First-principles data

Compound & Space group & Functional & Mean atomic volume [Å3/atom] & expt. \\
\hline
K$_{2}$Nb$_{3}$Cl$_{9}$ (potassium niobium chloride) & C2/m & hybrid DFT (HSE06) & 27.2 & - \\
orthorhombic perovskite TbScO$_{3}$ & - & DFT (r2SCAN) & 12.3 & volume 12.39 Å³/atom (diffraction) \\
Ca$_{3}$N$_{2}$ (calcium nitride) & R$\bar{3}$c & DFT (r2SCAN) & 18.1 & - \\
La5RhIn2 & Pbam & r2SCAN+rVV10 & 31.6 & - \\
D022 VNi$_{3}$ & - & revTPSS & 10.7 & volume 11.31 Å³/atom (diffraction) \\
BaAg$_{2}$GeTe$_{4}$ & I222 & r2SCAN+rVV10 & 32.0 & - \\
Li3Ni4SbO8 & C2/m & r2SCAN+U & 9.4 & - \\
Ba$_{3}$SnN (barium tin nitride) & P6$_{3}$/mmc & hybrid DFT (HSE06) & 34.8 & - \\
Ti5Ni3 & Cmcm & DFT (r2SCAN) & 14.5 & - \\
Sc$_{5}$As$_{4}$S & Immm & DFT (r2SCAN) & 20.0 & - \\
intermetallic Ba$_{8}$PdAu$_{4}$ & R$\bar{3}$m & DFT (r2SCAN) & 44.8 & - \\
Hf$_{4}$ZrN$_{5}$ (hafnium zirconium nitride) & I4/m & DFT (PBEsol) & 11.5 & - \\
Cd$_{2}$CP$_{2}$O$_{6}$Cl$_{2}$·5H$_{2}$O & P$\bar{1}$ & r2SCAN+rVV10 & 10.9 & volume 11.21 Å³/atom (120 K, diffraction) \\
Sm5Ir2Bi & I4/mcm & DFT (r2SCAN) & 27.3 & - \\
BiSb$_{2}$Te$_{3}$ & P$\bar{3}$m1 & rev-vdW-DF2 & 33.3 & - \\
Sc$_{2}$AsS & I4$_{1}$/amd & DFT (r2SCAN) & 19.2 & - \\
Sc3As2S & P-3m1 & DFT (r2SCAN) & 19.6 & - \\
Mn2Ge3O8 & C2/m & r2SCAN+U & 10.7 & - \\
HgAl2S4 & Fd-3m & r2SCAN+rVV10 & 19.4 & HgAl2S4 (I-4): volume 22.07 Å³/atom (diffraction) \\
K$_{2}$Fe$_{4}$O$_{7}$ (potassium iron oxide) & P$\bar{3}$1m & r2SCAN+U & 12.4 & - \\
ScInS$_{3}$ (scandium indium sulfide) & Fddd & r2SCAN+rVV10 & 22.0 & - \\
Mn$_{3}$GeC & I4/mcm & DFT (r2SCAN) & 11.6 & volume 11.68 Å³/atom (diffraction) \\
Bi$_{2}$Ge$_{3}$S$_{6}$ & R3m & r2SCAN+rVV10 & 22.9 & - \\
Ba5SbTe2I2 & C2/m & r2SCAN+rVV10 & 43.2 & - \\